DFT results

crystal & space group & system & theory & remark & result & experimental value \\
\hline
InAsS & P2$_{1}$/m, monoclinic & - & PET-OMat-S (machine-learned potential) & - & shear modulus (Hill average) 20.81 GPa; Young's modulus (Hill average) 47.92 GPa; Poisson's ratio (Hill average) 0.151; longitudinal speed of sound in a polycrystal 3.064 km/s; transverse speed of sound in a polycrystal 1.964 km/s; elastic Debye temperature 226.7 K & - \\
BaCuAlSi$_{2}$ & I$\bar{4}$m2, tetragonal & - & DFT (r2SCAN) & - & resistivity at 300 K 46 μΩ cm & - \\
TiNbIr$_{6}$ & P4/mmm, tetragonal & - & PET-MAD-S 1.6 (machine-learned potential) & - & elastic constant C44 226.4 GPa; Poisson's ratio (Hill average) 0.221; longitudinal speed of sound in a polycrystal 5.320 km/s; transverse speed of sound in a polycrystal 3.184 km/s; elastic Debye temperature 429.3 K & - \\
RbGaBr$_{2}$Cl & P$\bar{1}$, triclinic & - & DFT-PBEsol & - & mean electronic relative permittivity 2.978; long-wavelength refractive index (mean over directions) 1.726 & - \\
Sr$_{2}$PCl & R$\bar{3}$m, rhombohedral & - & DFT-PBEsol & - & hole mass (harmonic mean over directions) 0.701 m_e; shear modulus (Hill average) 20.89 GPa; Young's modulus (Hill average) 51.98 GPa; elastic constant C11 70.54 GPa; elastic constant C12 21.46 GPa & - \\
Y$_{2}$NBi & P4/nmm, tetragonal & - & TM & - & formation energy -1.4 eV/atom & - \\
ZnIn$_{4}$P$_{4}$S & R3m, rhombohedral & - & vdW-DF-C09 & - & hole mass (harmonic mean over directions) 0.161 m_e & - \\
MoSi & P4/nmm, tetragonal & - & PET-OMAD-S (machine-learned potential) & without LO-TO splitting & highest zone-center phonon 363 cm-1 & - \\
beta-GaSe & P63/mmc & -0.75% uniaxial strain along [1-100] & r2SCAN+D3(BJ) & - & calculated smallest direct gap 1.568 eV & unstrained GaSe (P63/mmc): smallest direct gap = 1.97 eV (powder, diffuse reflectance) \\
GdCoGe$_{3}$ & Fmm2, orthorhombic & - & MACE-MPA-0 (machine-learned potential) & - & highest zone-centre vibration of the computed cell 300.8 cm⁻¹ & - \\
NiCu$_{3}$ & Pm$\bar{3}$m, cubic & on the lattice of NiPt3 & DFT (LDA) & doubtful & density of states within about 0.2 eV of the Fermi level 0.608 states/eV per atom; mean Fermi velocity 3.709 10⁵ m/s & - \\
Ti$_{2}$InC MAX phase & - & -2.25% uniaxial strain along [0001] & DFT (r2SCAN) & - & volume 15 Å³/atom & - \\